Simulation summary

| Compound | Symmetry | Case | measured | Functional | Remark | Result |
|---|---|---|---|---|---|---|
| OsSb2 | Pnnm | - | - | r2SCAN | - | ion-clamped dielectric constant (r²SCAN) 18.19 |
| K2HgTe2 | Ibam | - | - | r2SCAN+rVV10 | - | calculated Eg^dir 1.51 eV |
| Mo₂O₆·H₂O | #36 | - | - | r2SCAN+rVV10 | - | D_calc 3.89 g/cm3; decomposition energy ΔEd (compound minus competing phases) 31 meV/atom; cohesion energy 5.11 eV/atom |
| BaPd₂Bi₂ intermetallic | #129 | - | - | r2SCAN, from the Fermi surface | - | average plasma frequency 3.94 eV |
| Sc2Bi | I4/mmm | - | - | PBE | - | max. atomic moment 0.40 Bohr magnetons; saturation magnetization 0.11 T; magnitude of the spin polarization at the Fermi level 2 %; energy of the lowest non-ferromagnetic order relative to the ferromagnetic state 1 meV per magnetic atom |
| K2TeI2Cl4 | C2/m | - | - | r2SCAN+rVV10 | - | static relative permittivity 8.9 |
| KBiSe2 | Fdd2 | - | - | r2SCAN+rVV10 | - | heat of formation -0.86 eV/atom |
| calcium yttrium sulfide Ca₃YS₄ | #139 | - | - | PBEsol | - | net magnetic moment μ 0.00 μ_B/atom |
| Na₃K₃H₂Te₂ | #166 | - | - | r2SCAN | - | D_calc 2.86 g/cm3; decomposition energy ΔEd (compound minus competing phases) 45 meV/atom; cohesion energy 2.31 eV/atom |
| CsIO₃ | #31 | - | CsIO3 (R3m): band gap 4.2 eV (powder) | r2SCAN+rVV10 | - | calculated bandgap energy 3.23 eV |
| AcBr₂F | #194 | - | - | r2SCAN+rVV10 | - | calculated bandgap energy 4.61 eV |
| Sc₂TcAg₂ intermetallic | #139 | pair: Ag Tc | - | PET-MAD scaled to r2SCAN, in a cluster expansion on structures that the potential relaxed and DFT didn't | or higher | DFT-scaled disordering temperature from a machine-learning potential's cluster expansion 4000 K; DFT-scaled temperature for complete loss of chemical long-range order from an MLIP cluster expansion (CE) 4000 K |
| Sr₂CO₃F₂ | #8 | - | - | r2SCAN | - | D_calc 3.92 g/cm3; decomposition energy ΔEd (compound minus competing phases) 71 meV/atom; cohesion energy 5.74 eV/atom |
| KAu(SeH)2 | C2 | - | - | r2SCAN+rVV10 | - | net magnetic moment μ 0.00 μ_B/atom |
| InPb₂S₂I | #160 | - | - | r2SCAN | - | net magnetic moment μ 0.00 μ_B/atom |
| KTa(BO3)2 | R-3 | temperature: 300 | - | Boltzmann equation in PET-MAD, on a structure that the potential relaxed and DFT didn't | - | relative coherence contribution to the lattice thermal conductivity at 300 K (BTE, machine-learned potential) 12 %; proportion of heat-carrying phonon scattering due to 4-phonon interactions at 300 K (Peierls-Boltzmann equation, machine-learning force field) 14 %; κ-weighted median phonon MFP (MLIP, BTE, 300 K) 9.2 nm |
| barium lead sulfide BaPb₃S₄ | #139 | - | - | r2SCAN+rVV10 | - | maximum eigenvalue of the hole effective-mass tensor 0.21 m_e; VB1–VB2 splitting at the VBM 0.35 eV; smallest splitting between the lowest and next conduction bands near the conduction band minimum 0.12 eV; minimum energy spacing between the highest and second-highest valence bands near the band edge 0.21 eV; mean effective mass m* of the heavier charge carrier 0.21 m_e |
| potassium lithium copper arsenide KLi₂Cu₃As₂ | #166 | - | - | r2SCAN+rVV10 | - | D_calc 4.64 g/cm3; decomposition energy ΔEd (compound minus competing phases) 59 meV/atom; cohesion energy 3.23 eV/atom; density of states at the Fermi level 0.25 per eV per atom |
| MgNH | P4/nmm | - | - | HSE06 | - | calculated bandgap energy 3.16 eV |
| Zn₂PbPI₃ | #38 | - | - | r2SCAN+rVV10 | - | net magnetic moment μ 0.00 μ_B/atom |
| chalcopyrite BeCN₂ | - | - | - | r2SCAN+rVV10 | - | D_calc 3.35 g/cm3; cohesion energy 5.83 eV/atom |
| barium strontium oxide BaSr₄O₅ | #139 | - | - | r2SCAN+rVV10 | - | net magnetic moment μ 0.00 μ_B/atom |
| rubidium boride RbB₆ | #221 | - | - | PBEsol, Reuss's bound at 300 K | - | Reuss lower bound on the bulk modulus at T = 300 K from GGA-PBEsol 132 GPa |
| SnGeF4 | C2221 | - | - | r2SCAN+rVV10 | - | D_calc 4.50 g/cm3; decomposition energy ΔEd (compound minus competing phases) 54 meV/atom; cohesion energy 4.16 eV/atom |
| MgSrSbH | #156 | - | - | r2SCAN | - | D_calc 4.12 g/cm3; decomposition energy ΔEd (compound minus competing phases) 23 meV/atom; cohesion energy 2.91 eV/atom |
| GaNH₃F₃ | #39 | - | - | crystal optics for second-harmonic generation (r2SCAN+rVV10's bands, shifted to HSE06's gap) | - | birefringence Δn at 532 nm 0.007 |
| CaHCl | #194 | - | - | the Bethe-Salpeter equation (on r2SCAN's bands) | - | BSE binding energy of the lowest singlet exciton 0.449 eV; E(first non-dark singlet) − E(S1) 201 meV; singlet–triplet exchange splitting of the lowest exciton 45.5 meV |
| indium aluminum oxide InAlO₃ | #194 | - | - | r2SCAN | - | maximum eigenvalue of the hole effective-mass tensor 3.06 m_e; VB1–VB2 splitting at the VBM 0.53 eV; smallest splitting between the lowest and next conduction bands near the conduction band minimum 1.45 eV; minimum energy spacing between the highest and second-highest valence bands near the band edge 0.12 eV |
| Li6CoCrO4F4 | P2/m | - | - | r2SCAN+U | - | D_calc 3.71 g/cm3; decomposition energy ΔEd (compound minus competing phases) 6 meV/atom |
| Ag₂K₂BH₄ | #160 | - | - | r2SCAN+rVV10 | - | volume 17.5 Å^3/atom |
| 3R-NiAgO₂ | #166 | - | volume 11.45 Å³/atom (diffraction) | PBE | - | volume 11.7 Å^3/atom |
| MoCdTeO₆ | #113 | - | band gap 3.59 eV (tetragonal) | G0W0 with spin-orbit coupling | - | calculated bandgap energy 5.01 eV |